[EAM (force field)] (0001)-oriented hcp aluminum surface (P6_3/mmc), film thickness 4.7 Å: surface energy = 0.84 J/m² [experimental value: Al (Fm-3m): mean surface energy = 1.1 J/m² (300 K, approximate)]
[SCAN] hexagonal Ti2SiGe (P-6m2) (remark: doubtful): density of states within about 0.2 eV of the Fermi level = 0.373 states/eV per atom
[MACE-MPA-0 (machine-learned potential)] PdTe2 (Pa-3): volume = 25.1 Å³ per atom [experimental value: PdTe2 (P-3m1): volume = 23.90 Å³/atom (113 K, diffraction)]
[PBEsol] fluorite-type CoSi2 (Fm-3m), neutral Si-on-Co antisite, 24-atom cell: density of states within about 0.4 eV of the Fermi level = 0.265 states/eV per atom
[PBE+D3(BJ)] mixed-valence perovskite CsAuBr3: theoretical band gap = 0.66 eV [experimental value: optical gap = 1.6 eV (distorted perovskite, optical reflectivity)]
[LDA] AgAlCl4 (C2/m), sheet, 3 layers: electron affinity = 3.92 eV
[PBEsol] (10-10)-oriented trigonal tantalum niobium carbide Ta2NbC3 surface (P-3m1), film thickness 5.4 Å: mean distance to the nearest neighbour = 2.040 Å, distance between the film's outermost nuclei = 4.290 Å, shortest distance between two atoms = 2.008 Å
[PET-OMAD-S (machine-learned potential)] Pt2SSe2Te, In dopant on a Pt site (next to 3 Se and 3 Te) in a sheet, 1 out of 8 (remark: doubtful: it includes the strain energy of another functional's geometry): substitution energy = 0.44 eV
[PET-OMat-S (machine-learned potential)] Al4PAsSb2 (P1), neutral Sb vacancy (site 2 of 2), 32-atom cell, from the pure elements: formation energy = 2.22 eV
[PBEsol] orthorhombic Cu3TaSe2S2 (Cmm2): volume = 21.1 Å³ per atom
[LDA] triclinic Zr2Ti2Si3Ge (P1), neutral Si-on-Ge antisite defect, 32-atom supercell, referenced to the pure elements (remark: doubtful: it includes the strain energy of another functional's geometry): formation energy = -0.22 eV
[MACE-MPA-0+D3(BJ) (machine-learned potential)] theta-alumina, neutral Al vacancy (6-fold site), supercell of 30 atoms, under oxygen-rich conditions: formation energy = 4.91 eV
[rev-vdW-DF2] rhombohedral germanium selenide, atomically thin sheet, 1 ML: theoretical band gap = 2.33 eV [experimental value: GeSe (Pnma): band gap = 1.26 eV (nanostructure, 4 layers, diffuse reflectance)]
[PBEsol] (11-20)-oriented rhombohedral Sn4PbS3Te2 surface (R3m), film thickness 8.6 Å: ionization potential = 4.60 eV
[WC] monoclinic Pt5Ni3Ge2Si6 (Pm): density of states within about 0.4 eV of the Fermi level = 0.299 states/eV per atom
[r²SCAN] orthorhombic Ge3Si3N8 (Imm2), S dopant on a N site (site 4 of 4), 1 out of 16 (remark: doubtful): substitution energy = 4.37 eV
[LDA] β-tin nitride: theoretical gap between filled and empty levels = 0.055 eV
[SevenNet-0+D3(BJ) (machine-learned potential)] orthorhombic Li4GeS4 (lithium thiogermanate) (Cmcm): formation energy = -1.15 eV per atom
[PBE] bromargyrite (silver bromide): lattice constant a = 5.842 Å, density = 6.255 g/cm³, mean distance to the nearest neighbour = 2.921 Å, shortest distance between two atoms = 2.921 Å [experimental value: a = 5.77 Å (fcc), density = 6.47 g/cm³ (single crystal, 293 K)]
[RPBE] lucabindiite (KAs4O6Cl), Bi dopant on an As site, 1 out of 12: theoretical widest gap near the Fermi level = 2.815 eV, theoretical gap between filled and empty levels = 2.815 eV
[HSE03] (010)-oriented monoclinic SnGeTe2 surface (Cm), film thickness 6.4 Å: theoretical smallest direct gap = 0.721 eV
[r²SCAN] Mo (Im-3m), Ni substituting for Mo, 1 in 32: density of states within about 0.4 eV of the Fermi level = 0.661 states/eV per atom
[Stillinger-Weber (force field)] monoclinic cadmium zinc mercury sulfide Cd9Zn2HgS12 (Cm): bulk modulus = 64 GPa
[PBEsol] monoclinic GaB2As3 (Cm), neutral As vacancy (3-fold site), 30-atom simulation cell: theoretical gap between filled and empty levels = 0.000 eV
[RPBE+D3] triclinic LiH4N3C3O4 (P-1) (remark: doubtful: it includes the strain energy of another functional's geometry): formation energy = -0.85 eV per atom
[PW91] orthorhombic WMo intermetallic (Cmmm): density of states within about 0.2 eV of the Fermi level = 0.551 states/eV per atom, mean Fermi velocity = 7.595 10⁵ m/s
[r²SCAN] monoclinic copper indium tungsten oxide CuInW2O8 (C2/c): volume = 11.6 Å³ per atom [experimental value: volume = 11.68 Å³/atom (diffraction)]
[PBE] orthorhombic gallium aluminum phosphide Ga3AlP4 (Amm2), N dopant on a P site (next to 4 Ga), 1 out of 16: lattice constant a = 3.858 Å, lattice constant b = 7.704 Å, lattice constant c = 10.87 Å, mean distance from the doped site to its 4 nearest neighbours = 2.077 Å, change in volume per atom = -3.245 %
[PBE] orthorhombic AgCu2Sn intermetallic (Pmmn), (100)-oriented surface, film thickness 8.8 Å (remark: doubtful): density of states within about 0.2 eV of the Fermi level = 0.254 states/eV per atom
[PBEsol] (110)-oriented tetragonal zirconium titanium sulfide ZrTiS2 surface (P4mm), film thickness 9.8 Å: density of states within about 0.2 eV of the Fermi level = 0.732 states/eV per atom
[PBE] (001)-oriented B1 rubidium fluoride surface, film thickness 14.4 Å: ionization potential = 5.69 eV
[PBEsol] SrAu2O4 (I41/a), neutral O interstitial, 28-atom cell: largest shift of a host atom = 0.696 Å